First-principles data

In experiments on LaAuSb2 (P4/nmm), a = 4.434, c = 10.472 Å (tetragonal ZrCuSi2 type, powder XRD). When LaAuSb2 (P4/nmm) is calculated with RPBE, the lattice parameter along the a axis is 4.518 angstrom and the c lattice constant is 10.724 angstrom. When In2Zn3S6 (P3m1) is measured, the volume is 22.29 Å³/atom (diffraction). We ran r2SCANh on In2Zn3S6 (P3m1, #156) and found that its cell volume per atom is 21.5 Å3/atom. When BaO2 (I4/mmm) is measured, the volume is 16.52 Å³/atom (diffraction). We ran RPBE on tetragonal barium dioxide (I4/mmm, #139) and found that its cell volume per atom is 17.9 Å3/atom. As measured, CuSbS2 (Pnma) has a formation enthalpy of -126.9 kJ/mol, or -0.3288 eV/atom (powder, 298 K, EMF with a Cu+ solid electrolyte). We ran PBE on chalcostibite copper antimony disulphide and found that its enthalpy of formation is -0.25 eV/atom. We ran revPBE+D3 on KV4O10 (Cmcm) (remark: without LO-TO splitting) and found that its highest Γ-point phonon frequency is 1045 1/cm. As measured, CaMoO4 (I41/a) has a shear modulus of 40 GPa, a Young's modulus of 103 GPa, a Poisson's ratio of 0.29, a C11 of 144.7 GPa (tetragonal, single crystal, 298 K), a C12 of 64.8 GPa (single crystal, 293 K) and a C13 of 44.6 GPa (single crystal). When scheelite-type calcium molybdenum oxide is calculated with HSE06+D3, the polycrystalline shear modulus G is 42.4 GPa, the isotropic Young's modulus is 109 GPa, the isotropic transverse contraction ratio is 0.289, the C11 is 158 GPa, the C12 is 67.7 GPa and the C13 is 49.6 GPa. Measurements on ReSi1.75 (alloy, triclinic, P1) find a band gap of 0.15 eV (298 K, indirect, optical measurements). When Re4Si7 (Cm, #8) (on the r2SCAN structure) is calculated with mBJ, the computed bandgap energy is 0.00 eV. We ran B3LYP on CeNiC2 (Amm2) and found that its enthalpy of formation is -0.35 eV/atom. Measurements on YB6 (Pm-3m) find a bulk modulus of 165.9 GPa (cubic CaB6-type, 300 K, synchrotron X-ray diffraction in diamond anvil cell). When yttrium hexaboride (YB6) (Pm-3m, #221) is calculated with r2SCAN+rVV10, the K0 is 181 GPa. In experiments on NiGd (Cmcm), the ordered moment is 0.11 μB (orthorhombic CrB type, for Ni, 25 K, Ni L2). We ran vdW-DF2 on NiGd (Cmcm, #63) and found that its spin contribution to the Gd magnetic moment is 6.95 Bohr magnetons and its spin contribution to the Ni magnetic moment is 0.02 Bohr magnetons. We ran r2SCAN+D4 on tetragonal BaC2 (I4/mmm) and found that its cell volume per atom is 22.9 Å3/atom. We ran HSE06 on cristobalite-type boron orthophosphate and found that its static dielectric constant is 4.6. Experiment gives Ta2Rb3AsS11 (Cc) a volume of 25.67 Å³/atom (100 K, diffraction). We ran r2SCAN+rVV10 on Ta2Rb3AsS11 (Cc, #9) and found that its cell volume per atom is 25.8 Å3/atom. When Sr2Si5N8 (Pmn2_1, #31) is calculated with vdW-DF3-opt2, the enthalpy of formation is -1.35 eV/atom. In experiments on ThSi (Pnma), the volume is 24.08 Å³/atom (diffraction). When thorium monosilicide (ThSi) (Pnma, #62) is calculated with MACE-MPA-0 (a learned potential that was trained on PBE), at its own relaxed structure and not DFT's, the cell volume per atom is 23.9 Å3/atom. In the lab, Hg3Bi2S2Cl8 (C2/m) shows a = 12.938, b = 7.383, c = 9.261 Å (on the paper's own axes). When Hg3Bi2S2Cl8 (C2/m, #12) is calculated with r2SCAN+D4, the lattice parameter along the a axis is 13.042 angstrom, the lattice parameter b is 7.442 angstrom, the c lattice constant is 9.318 angstrom and the lattice angle β is 117.16 deg. When magnesium thioindate (MgIn2S4) (Imma, #74) is calculated with LAK, the K0 is 74 GPa. As measured, B4C (R-3m) has a shear modulus of 185 GPa (298 K), a Young's modulus of 440 GPa (ceramic, density 2.51 g/cm3) and a Poisson's ratio of 0.18 (typical polycrystalline ceramic, density 2.52 g/cm3). When rhombohedral B4C (R-3m) is calculated with optB86b-vdW, the polycrystalline shear modulus G is 174 GPa, the isotropic Young's modulus is 416 GPa, the isotropic transverse contraction ratio is 0.194, the C11 is 496 GPa, the C12 is 116 GPa and the C13 is 74.8 GPa. As measured, RuO2 (P42/mnm) has a formation enthalpy of -305.1 kJ/mol (298 K, Kubaschewski thermochemical tables). When RuO2 (P42/mnm) is calculated with B3LYP, the enthalpy of formation is -1.23 eV/atom. We ran PBE+D3 on HgPt (P4/mmm, #123) and found that its enthalpy of formation is -0.01 eV/atom. We ran PBE0 on TbInO3 (P63cm) (on the r2SCAN structure) (remark: 4f levels left out) and found that its computed direct gap Eg^dir is 4.48 eV. We ran vdW-DF-cx on niobium tin carbide MAX phase and found that its cell volume per atom is 15.6 Å3/atom. When orthorhombic BaBr2 (Pnma) is calculated with AM05, the computed direct gap Eg^dir is 4.36 eV. In experiments on Fe3O4 (Fd-3m), the ordered moment is 3.82 μB (single crystal, for Fe, 298 K, A (tetrahedral) site, 1.2% Ti, room temperature uncertain). We ran r2SCAN+U on magnetite (Fe3O4) (Fd-3m) and found that its spin contribution to the Fe magnetic moment is 3.95 Bohr magnetons.